{"compound": "BaHfAs2", "space_group": "No. 166", "method": "PBEsol", "near-Fermi-level density of states (DOS, window half-width ≈ 0.4 eV) [states/eV per atom]": 0.218}
{"compound": "Hf2Si", "space_group": "I4/mcm", "system": "Fe substituting for Hf, 1 in 16", "method": "PBEsol", "near-Fermi-level density of states (DOS, window half-width ≈ 0.4 eV) [states/eV per atom]": 0.549, "spin polarisation in the vicinity of the Fermi level [%]": 7.18, "net spin magnetic moment per cell [μB]": 1.648, "highest spin magnetic moment among all atomic sites [μB]": 1.956}
{"compound": "MgCdZnS3(010) surface", "space_group": "No. 44", "system": "thickness t = 7.9 Å", "method": "HSE06", "computed energy gap [eV]": 3.29}
{"compound": "YGaAl6N8", "space_group": "P-42m", "system": "Ba substituting for Y, 1 in 4", "method": "PBEsol", "substitutional energy [eV]": 5.33}
{"compound": "LiLuTe2", "space_group": "No. 164", "method": "SCAN", "computed energy gap [eV]": 1.28}
{"compound": "Sr2AlO3H", "space_group": "I4mm", "system": "Ga substituting for Al, 1 in 9", "method": "r²SCAN+SOC", "remark": "doubtful: it includes the strain energy of another functional's geometry", "substitutional energy [eV]": 2.96}
{"compound": "MgSc2Co", "space_group": "P4/mmm", "system": "Zr substituting for Sc, 1 in 16", "method": "r²SCAN+rVV10", "remark": "doubtful: the average over energy may be far from the value at the Fermi level itself, and can even change the other way", "near-Fermi-level density of states (DOS, window half-width ≈ 0.4 eV) [states/eV per atom]": 0.474, "spin polarisation in the vicinity of the Fermi level [%]": 31.97}
{"compound": "Sb5Se8", "space_group": "No. 216", "system": "Se-site Te (3-fold site), site fraction 1/32", "method": "r²SCAN+SOC", "remark": "doubtful: the cells may differ in a second way, such as a distortion that only some of them made, so their differences needn't come from the stated change", "near-Fermi-level density of states (DOS, window half-width ≈ 0.4 eV) [states/eV per atom]": 0.205}
{"compound": "La4Pd2Sn5", "space_group": "C2/m", "system": "(110) surface, 4.3 Å film", "method": "vdW-DF-C09", "remark": "doubtful: it includes the strain energy of another functional's geometry", "surface energy [J/m^2]": 1.32}
{"compound": "TaW2Mo4(010) surface", "space_group": "No. 8", "system": "thickness t = 7.9 Å", "method": "HSE12s", "work function Φ [eV]": 4.03}
{"compound": "MgSn5Te6", "space_group": "No. 12", "method": "PET-OMAD-S (machine-learned potential)", "lowest zone-center optical phonon frequency (negative if imaginary) [1/cm]": 44.23}
{"compound": "VRh4Pt4(100) surface", "space_group": "No. 139", "system": "thickness t = 8.1 Å", "method": "HSE06", "near-Fermi-level density of states (DOS, window half-width ≈ 0.2 eV) [states/eV per atom]": 0.596}
{"compound": "CuTiGe", "space_group": "P63mc", "method": "r2SCAN", "volume per atom [A^3/atom]": 14.3}
{"compound": "ScNi5", "space_group": "No. 191", "system": "Ni-site Mn (6-fold site), 6.67% Mn substitution", "method": "PBEsol", "cell length a [angstrom]": 4.699, "c-axis length [angstrom]": 3.919, "average distance from the dopant site to its 6 nearest neighbors [angstrom]": 2.411, "relative change in volume per atom [%]": 1.297}
{"compound": "Ga6NP2As3", "space_group": "No. 6", "system": "N-site C, site fraction 1/4", "method": "HSE06", "substitutional energy [eV]": 1.66}
{"compound": "Ir3Rh2Cu2", "space_group": "No. 44", "method": "MS-B86bl", "near-Fermi-level density of states (DOS, window half-width ≈ 0.4 eV) [states/eV per atom]": 1.051}
{"compound": "SrScP", "system": "(100) film, about 10 Å thick (on the ordered crystal's own axes), with Y for the outermost Sc", "method": "EV93", "near-Fermi-level density of states (DOS, window half-width ≈ 0.2 eV) [states/eV per atom]": 0.752}
{"compound": "SnGe6Se3Te4", "space_group": "Cm", "system": "neutral Ge vacancy (site 4 of 6), 42-atom cell", "method": "r²SCANh", "computed widest gap in the density of states around EF [eV]": 0.534}
{"compound": "InGaSSe", "space_group": "Pmn21", "method": "LDA", "lowest zone-center optical phonon frequency (negative if imaginary) [1/cm]": 42.76}
{"compound": "Mn2Rh3Sb(10-10) surface", "space_group": "No. 164", "system": "thickness t = 7.5 Å", "method": "PBEsol", "magnetic moment [μB per atom]": 1.39}
{"compound": "Mg4SiGeO8", "space_group": "P3m1", "method": "r²SCAN+D3(BJ)", "hole effective mass (harmonic mean over directions) [m_e]": 3.842, "mixing enthalpy with respect to P-3m1 Mg2SiO4 and P-3m1 Mg2GeO4 [meV per atom]": 1.387}
{"compound": "Ca2Rh4GaSn3", "space_group": "C222", "system": "Bi substituting for Sn (4-fold site), 1 in 9", "method": "rMS-RPBEl", "near-Fermi-level density of states (DOS, window half-width ≈ 0.4 eV) [states/eV per atom]": 0.479}
{"compound": "Ga2V2O7(010) surface", "space_group": "No. 12", "system": "thickness t = 4.3 Å", "method": "PBEsol+SOC", "work function Φ [eV]": 4.45}
{"compound": "CdZnSeTe", "space_group": "No. 24", "system": "neutral missing Se atom (site 1 of 2), 32-atom cell, chemical potentials of the pure elements", "method": "r²SCAN+SOC", "remark": "doubtful: it includes the strain energy of another functional's geometry", "E_form [eV]": 3.30}
{"compound": "Ru2IrCuAl4", "space_group": "No. 123", "system": "neutral Cu-on-Ru antisite (site 2 of 2), 32-atom cell, chemical potentials of the pure elements", "method": "HSE06", "remark": "doubtful: it includes the strain energy of another functional's geometry", "E_form [eV]": 2.07}
{"compound": "SrCaZnP2(010) surface", "space_group": "No. 36", "system": "thickness t = 8.0 Å", "method": "MACE-MPA-0+D3(BJ) (machine-learned potential)", "surface energy [J/m^2]": 0.97}
{"compound": "Cu2ZnI4", "space_group": "P-42m", "system": "neutral Cu interstitial, 28-atom cell", "method": "RS-DDH", "computed widest gap in the density of states around EF [eV]": 1.447, "computed highest occupied to lowest unoccupied eigenvalue gap [eV]": 0.867, "net spin magnetic moment per cell [μB]": 1, "highest spin magnetic moment among all atomic sites [μB]": 0.161, "expt.": "Cu2ZnI4 (I-42m): band gap = 3.1 eV (film, optical absorption)"}
{"compound": "TiAgCu4", "space_group": "No. 216", "method": "HSE06", "near-Fermi-level density of states (DOS, window half-width ≈ 0.4 eV) [states/eV per atom]": 0.432}
{"compound": "Ga3NPSb(11-20) surface", "space_group": "No. 156", "system": "thickness t = 7.5 Å", "method": "r2SCAN", "average distance from each atom to its closest neighbor [angstrom]": 2.179, "slab thickness between the outermost nuclei [angstrom]": 7.143, "separation of the closest pair of atoms [angstrom]": 1.873}
{"compound": "Ti2PdCu2", "space_group": "No. 129", "method": "r2SCAN", "cell length a [angstrom]": 3.187, "c-axis length [angstrom]": 13.97}
{"compound": "Hf6AuAs2(10-10) surface", "space_group": "No. 189", "system": "thickness t = 19.3 Å", "method": "HSE06", "near-Fermi-level density of states (DOS, window half-width ≈ 0.2 eV) [states/eV per atom]": 0.580}
{"compound": "monazite-type lanthanum arsenate", "space_group": "No. 14", "method": "HSE06", "computed widest gap in the density of states around EF [eV]": 6.410, "computed highest occupied to lowest unoccupied eigenvalue gap [eV]": 6.410}